Calculated properties

With r2SCAN, we obtain for Li$_2$PtAl (F-43m) a volume of 13.6 Å³ per atom. Measurements on it find a volume of 13.47 Å³/atom (diffraction).
With r2SCANh, we obtain for Sc4V2O9 (P-3c1) a volume of 11.1 Å³ per atom.
With r2SCAN, we obtain for Tm$_3$CuSi$_3$ (C2/m) a volume of 19.0 Å³ per atom.
Calculations on defect chalcopyrite HgGa2Se4 (I-4) with r2SCAN yield a volume of 26.1 Å³ per atom.
Calculations on Li$_2$Zn(CO$_3$)$_2$ (R-3) with r2SCAN+rVV10 yield a volume of 8.9 Å³ per atom.
With r2SCAN, we obtain for Mn$_2$Fe$_5$ (P-1) a volume of 12.4 Å³ per atom.
With HSE06, we obtain for Ba$_2$PCl (R-3m) a volume of 35.7 Å³ per atom. In experiments on it, the volume is 35.15 Å³/atom (diffraction).
With r2SCAN+rVV10, we obtain for BaAlBO$_4$ (Cm) a volume of 13.4 Å³ per atom.
With r2SCAN+rVV10, we obtain for La$_5$Sn$_2$Sb$_2$ (Cmce) a volume of 33.1 Å³ per atom.
Calculations on HfPdAl (Amm2) with r2SCAN yield a volume of 16.8 Å³ per atom.
With r2SCAN, we obtain for Li$_5$Ni$_3$N$_3$ (P-62m) a volume of 11.4 Å³ per atom.
Calculations on SrReO$_4$ (I4$_1$/a) with r2SCAN yield a volume of 14.8 Å³ per atom.
Calculations on α-LiSiON with r2SCAN yield a volume of 9.8 Å³ per atom.
Calculations on Cu$_2$Ga$_2$Se$_3$S (C2) with r2SCAN yield a volume of 21.0 Å³ per atom.
Calculations on cubic BaSnO3 (Pm-3m) (no spin) with r2SCAN yield a volume of 14.1 Å³ per atom. Experimentally, BaSnO3 (Pm-3m) has a volume of 13.87 Å³/atom (diffraction).
Calculations on Rb$_2$SnCl$_6$ (Fm-3m) with r2SCAN+rVV10 yield a volume of 27.9 Å³ per atom. When it is measured, the volume is 28.94 Å³/atom (diffraction).
With r2SCAN, we obtain for CsK$_2$Au$_7$ (Amm2) a volume of 27.3 Å³ per atom.
Calculations on β-Zn2P2O7 (C2/m) with r2SCAN yield a volume of 10.8 Å³ per atom. Measurements on Zn2P2O7 (C2/c) find a volume of 10.96 Å³/atom (diffraction).
With r2SCAN, we obtain for Li2LaTa2O7 (I4/mmm) a volume of 12.0 Å³ per atom. Experiment gives it a volume of 12.25 Å³/atom (diffraction).
Calculations on LiNiSbO4 (Imma) with r2SCAN+rVV10 yield a volume of 11.0 Å³ per atom.
Calculations on VNi (P4/mmm) with r2SCAN yield a volume of 11.6 Å³ per atom.
With r2SCAN, we obtain for MgAl (P4/mmm) a volume of 18.8 Å³ per atom.
With r2SCAN+rVV10, we obtain for Ra$_2$GeS$_4$ (Pnma) a volume of 28.2 Å³ per atom.
Calculations on CaMnSi2O6 (C2/c) with r2SCAN+U yield a volume of 11.6 Å³ per atom. Experiment gives CaMnSi2O6 (C2/c) a volume of 11.65 Å³/atom (diffraction).
Calculations on Ge$_2$SeS (Pmc2$_1$) with r2SCAN+rVV10 yield a volume of 22.4 Å³ per atom.
With r2SCAN, we obtain for NaRh$_2$O$_4$ (Fd-3m) a volume of 12.1 Å³ per atom. Experiment gives NaRh2O4 (Pnma) a volume of 10.51 Å³/atom (diffraction).
Calculations on SrFe2Ge2 (C2/m) with r2SCAN yield a volume of 18.7 Å³ per atom.
Calculations on GdZnGaGe$_2$ (P3m1) with r2SCAN yield a volume of 20.8 Å³ per atom.
With r2SCAN, we obtain for layered Li$_2$Ti$_3$O$_7$ a volume of 10.9 Å³ per atom.
Calculations on Sc$_3$CrC$_4$ (Immm) (without spin polarization) with r2SCAN yield a volume of 11.3 Å³ per atom.
Calculations on Pt2Te (P63/mmc) with r2SCAN yield a volume of 19.6 Å³ per atom.
Calculations on MnCoP$_2$ (Pmn2$_1$) with r2SCAN yield a volume of 11.7 Å³ per atom.